Simulation summary

PBE0 predicts that CuZr₃(P₂O₇)₄ (#1) has a computed smallest valence-to-conduction band separation at the same k-point of 2.22 eV, a density of 2.99 g/cm^3 and an energy above the convex hull of competing phases of 106 meV atom⁻¹.
HSE06 hybrid DFT predicts that Li2HgSiO4 (Pmn21) has a computed smallest valence-to-conduction band separation at the same k-point of 3.67 eV.
HSE06 hybrid DFT gives Y₃O₄Br (#63) a computed smallest valence-to-conduction band separation at the same k-point of 5.78 eV and a computed band-gap energy (incl. SOC) of 5.77 eV.
HSE06 hybrid DFT predicts that AgZnInSe₃ (#20) has a computed smallest valence-to-conduction band separation at the same k-point of 1.21 eV.
r²SCANh gives α-Sr₂VO₄ (#139) a computed smallest valence-to-conduction band separation at the same k-point of 1.81 eV, a density of 5.20 g/cm^3 and an energy above the convex hull of competing phases of -18 meV atom⁻¹. When Sr2VO4 (I4/mmm) is measured, the band gap is 0.2 eV (film, optical conductivity).
HSE06 hybrid DFT gives Ba₃Sr₄O₇ (#166) a computed smallest valence-to-conduction band separation at the same k-point of 4.05 eV.
HSE06 hybrid DFT gives BaAu2SiSe4 (C2221) a computed smallest valence-to-conduction band separation at the same k-point of 1.90 eV and a computed band-gap energy (incl. SOC) of 1.53 eV.
HSE06 hybrid DFT predicts that potassium thioantimonite (K₃SbS₃) (#198) has a computed smallest valence-to-conduction band separation at the same k-point of 3.65 eV and a computed band-gap energy (incl. SOC) of 3.51 eV.
HSE06 hybrid DFT predicts that CuP10 (P-1) has a computed smallest valence-to-conduction band separation at the same k-point of 1.72 eV.
HSE06 hybrid DFT predicts that ordered CdTe₀.₅S₀.₅ (#8) has a computed smallest valence-to-conduction band separation at the same k-point of 1.42 eV and a computed band-gap energy (incl. SOC) of 1.29 eV.
HSE06+D3 gives Sm2O2Te (I4/mmm) (remark: 4f levels left out) a computed smallest valence-to-conduction band separation at the same k-point of 3.06 eV and a computed band-gap energy (incl. SOC) of 2.06 eV.
HSE06 hybrid DFT predicts that BaHgO₂ (#166) has a computed smallest valence-to-conduction band separation at the same k-point of 3.99 eV and a computed band-gap energy (incl. SOC) of 3.91 eV.